AgNbO3 [Pm-3m] by PBEsol -> calculated bandgap 1.38 eV [lab value: AgNbO3 (Pbcm): band gap = 2.8 eV (polycrystal, UV-vis absorption)]
Sc2O3 [R-3c] by PBEsol -> calculated bandgap 4.21 eV [lab value: Sc2O3 (Ia-3): band gap = 5.7 eV]
SiGeO4 [Cmmm], -0.75% biaxial strain in the (001) plane by GW (G₀W₀@PBE) -> calculated bandgap 5.68 eV
inverse spinel Mg2SnO4 [Imma] by PBE -> calculated bandgap 2.58 eV
orthorhombic Mg2Sb3AsO12 [Cmm2] by HSE06@PBE -> calculated bandgap 2.98 eV
monoclinic ordered SnS1.5Se0.5 [P2_1/m], -2.25% biaxial strain in the (001) plane, other dimensions held by LDA -> calculated bandgap 0.53 eV
tetragonal Ta2NaKO6 [P4/mmm], +2.4% biaxial strain in the (110) plane by rSCAN -> calculated bandgap 2.43 eV
monoclinic Nb4Ta2Se15 [Cm] by r2SCAN -> calculated bandgap 0.23 eV
YAl3N4 [P3m1] by PBEsol -> calculated bandgap 2.23 eV
rhombohedral Sn2CuAu [R-3], +2% biaxial strain in the (0001) plane, other dimensions held by PBE+D3(BJ) -> calculated bandgap 0.00 eV
Ca2ZrTiO6 [P4/mmm] by PW91 -> calculated bandgap 1.63 eV
Mn2SeTe [C222] by RPBE -> calculated bandgap 1.00 eV [lab value: Mn2SeTe (alloy, P63mc): band gap = 2.7 eV (film, UV-visible optical transmission)]
orthorhombic InCuAu2 [Pmm2], on the lattice of Au2AgIn by PBE -> calculated bandgap 0.00 eV
rhombohedral YRbS2 [R-3m], +2% biaxial strain in the (11-20) plane by r2SCAN -> calculated bandgap 2.69 eV [lab value: YRbS2 (R-3m): band gap = 4.04 eV (doped, band edge in photoluminescence excitation)]
LuBiSc2O6 [P4/mmm] by PBEsol -> calculated bandgap 1.21 eV
orthorhombic CuCoGe2 [Pnnm] by PBE -> calculated bandgap 0.00 eV
cubic strontium ferrate(IV) by LDA (VWN) -> calculated bandgap 0.00 eV [lab value: SrFeO3 (Pm-3m): band gap = 0.0 eV (film, ellipsometry)]
hexagonal TaGe [P6_3/mmc] by PBE -> calculated bandgap 0.00 eV
rhombohedral ordered ZrS1.5Te0.5 [R-3m] by WC -> calculated bandgap 0.00 eV
Pb2HfSnO6 [P4/m] by HSE06@PBE -> calculated bandgap 3.45 eV
BiSnSbTe4, 2D form, -1% biaxial strain in its plane by PBE -> calculated bandgap 0.72 eV
cubic vanadium dioxide [Fm-3m] by LDA+U -> calculated bandgap 0.00 eV [lab value: VO2 (P21/c): band gap = 0.6 eV]
wurtzite aluminum nitride, +1.2% shear strain between [0001] and [1-100] by GW (G₀W₀@LDA) -> calculated bandgap 5.69 eV [lab value: unstrained AlN (adamantine, P63mc): band gap = 6.2 eV (300 K)]
monoclinic NiPtGeSi [P2_1/m], +2% uniaxial strain along [100] by PBEsol -> calculated bandgap 0.00 eV